Calculated properties

IrPdCuGa (space group F-43m) (+2% biaxial strain in the (001) plane, other dimensions held) was studied in SOGGA, where its D(E) averaged from about 0.2 eV below to about 0.2 eV above E$_F$ equals 0.371 states/eV per atom, its avg. Fermi velocity v$_F$ equals 5.427 10⁵ m/s, its total energy per atom referenced to zero strain equals 14.50 meV atom⁻¹ and its mean biaxial stress (tension positive) equals 8.627 GPa.
tetragonal YNbO$_4$ (space group I4$_1$/a, #88) (-0.75% uniaxial strain along [001]) was studied in DD-RSH-CAM+SOC, where its theoretical E$_{gap}$ equals 6.7 eV. Experimentally, unstrained YNbO4 (monoclinic fergusonite, C2/c) has a band gap of 4.55 eV (powder, UV-vis diffuse reflectance).
Within MACE-MPA-0 (machine-learned potential), HgHf$_2$Ti (space group P4/mmm, #123) is found to have a lowest zone-centre optic mode frequency (negative when imaginary) of 60.59 cm⁻¹.
Within HSE06, Mg$_2$PtPd (space group Cmmm, #65) is found to have a bulk modulus B$_0$ of 116 GPa.
Within PBEsol, LaNbO$_4$ (space group P2/c, #13) (on the lattice of LuNbO4) (remark: without LO-TO splitting) is found to have a highest-frequency Γ mode without LO–TO splitting of 841 cm⁻¹. In experiments on unstrained LaNbO4 (monoclinic fergusonite, C2/c), the highest zone-centre phonon is 803.4 cm⁻¹ (powder, 300 K, Raman spectroscopy).
Within PBEsol, SrLu$_2$O$_4$ (space group Fd-3m, #227) is found to have a lowest zone-centre optic mode frequency (negative when imaginary) of 78.20 cm⁻¹, a directionally averaged lattice thermal conductivity κ$_L$ at 300 K of 11.75 W/m·K and an average lattice thermal conductivity of the isotopically pure crystal at 300 K of 11.76 W/m·K.
Within DD-r2SCANH, CaMnCl6 (space group C2) is found to have a max. atomic spin moment m$_s$ of 3.426 μ_B.
Within HSE12s, La$_2$P (space group Pnnm, #58) is found to have a theoretical E$_{gap}$ of 0.0 eV.